Calculated properties

crystal & space group & case & functional & remark & result & lab value \\
\hline
Ti$_{2}$AgCuAl$_{2}$ & Amm2, no. 38 & point defect $\mathrm{Vac_{Ag}}^{0}$ (12-fold site), 36-atom supercell & r2SCAN meta-GGA & - & density of states within about 0.4 eV of the Fermi level 0.533 states/eV per atom; spin polarisation near the Fermi level -1.76 %; net spin moment of the cell 16.63 μB; largest spin moment on one atom 1.323 μB & - \\
D022 NbPd$_{3}$ & - & point defect $\mathrm{Y_{Nb}}$, 1 of 9 replaced & r2SCAN meta-GGA & - & lattice constant a 3.924 Å; lattice constant c 8.045 Å; mean distance from the doped site to its 12 nearest neighbours 2.872 Å; change in volume per atom 1.415 % & - \\
InTe (indium(II) telluride) & I4/mcm, no. 140 & (101)-oriented surface, 8.1 Å thick & WC & - & electron affinity 4.05 eV & - \\
In$_{8}$GaBi$_{2}$ & Immm, no. 71 & - & vdW-DF3-opt1 & - & density of states within about 0.4 eV of the Fermi level 0.463 states/eV per atom & - \\
Al$_{3}$BP$_{3}$As & Pmm2, no. 25 & - & vdW-DF3-opt2 & doubtful: it includes the strain energy of another functional's geometry & formation energy -0.37 eV/atom & - \\
KNaLaNbO$_{5}$ & P4/nmm, no. 129 & - & HSE06 hybrid DFT & - & volume 15.5 Å³/atom & volume = 15.55 Å³/atom (diffraction) \\
PtCo2NiIrAl5 & No. 8 & - & r2SCAN meta-GGA & doubtful & formation energy -0.77 eV/atom & - \\
SnPb2Cd2S5 & Cm & - & HSE06 hybrid DFT & - & volume 25.3 Å³/atom & - \\
RbCaH$_{2}$F & P4/mmm, no. 123 & point defect $\mathrm{Sb_{Ca}}$, 1 of 6 replaced & HSE12 & - & theoretical gap between filled and empty levels 1.619 eV; net spin moment of the cell 1 μB; largest spin moment on one atom 0.372 μB & - \\
SrSn$_{2}$Se$_{3}$ & P-3m1, no. 164 & - & GGA-PBEsol & doubtful: the gap is so narrow that the bands may be inverted & electron effective mass 0.15 m_e & - \\
Ba$_{3}$SrNb$_{2}$O$_{9}$ & P-3m1, no. 164 & - & r2SCAN meta-GGA & - & bulk modulus 98 GPa & - \\
ScPdAuCu & I-4m2, no. 119 & - & GGA-PBEsol & - & density of states within about 0.4 eV of the Fermi level 0.361 states/eV per atom & - \\
C15 ScIr$_{2}$ & Fd-3m, no. 227 & point defect $\mathrm{Nb_{Sc}}$, 1 of 8 replaced & MS2 & doubtful: the average over energy may be far from the value at the Fermi level itself, and can even change the other way & density of states within about 0.4 eV of the Fermi level 0.834 states/eV per atom & - \\
Hf$_{2}$SSe$_{3}$ & P2/m, no. 10 & 2D form, 2 ML & rVV10 & - & electron affinity 5.19 eV & - \\
Sr$_{3}$Al$_{2}$As$_{4}$ & C2/m, no. 12 & - & r2SCAN meta-GGA & - & formation energy -1.11 eV/atom & - \\
(010) MgCd$_{3}$S$_{3}$Se surface & Cm, no. 8 & 6.2 Å thick & r2SCAN meta-GGA & - & electron affinity 3.72 eV & - \\
LaIrZn11 & P-1 & neutral Ir-on-Zn antisite (next to 10 Zn), 26-atom cell, from the pure elements & HSE06 hybrid DFT & doubtful: it includes the strain energy of another functional's geometry & formation energy -0.87 eV & - \\
wolframite-type nickel(II) molybdate & P2/c, no. 13 & point defect $\mathrm{Ta_{Mo}}$, 1 of 4 replaced & Hartree-Fock & doubtful & net spin moment of the cell 7 μB & - \\
defect chalcopyrite HgAl$_{2}$S$_{4}$ & - & point defect $\mathrm{Cd_{Al}}$ (site 1 of 2), 1 of 10 replaced & DD-r2SCANH & - & theoretical widest gap near the Fermi level 2.913 eV; theoretical gap between filled and empty levels 0.000 eV; net spin moment of the cell 1 μB; largest spin moment on one atom 0.114 μB & - \\
La$_{3}$SiC$_{2}$O$_{9}$F$_{3}$ & Amm2, no. 38 & - & r2SCAN meta-GGA & - & mean distance from Si to its 3 nearest neighbours 1.557 Å & - \\
MgZn$_{4}$O$_{5}$ & I4/mmm, no. 139 & - & GGA-PBEsol & doubtful: it relaxed to a cell whose proportions differ from the given one's by over 8% & hole mass (harmonic mean over directions) 1.034 m_e & - \\
tetragonal perovskite strontium hafnium oxide & - & point defect $\mathrm{Mg_{Sr}}$, 1 of 6 replaced & r2SCAN+D3(BJ)-ATM & doubtful: the cell's symmetry or starting geometry may have kept it from a lower structure & substitution energy 3.10 eV & - \\
(001) Zr$_{8}$Bi surface & I4/mmm, no. 139 & 4.2 Å thick & r2SCAN meta-GGA & doubtful & density of states within about 0.2 eV of the Fermi level 0.887 states/eV per atom & - \\
BaCuSn & C2/m & - & optPBE-vdW & - & formation energy -0.45 eV/atom & - \\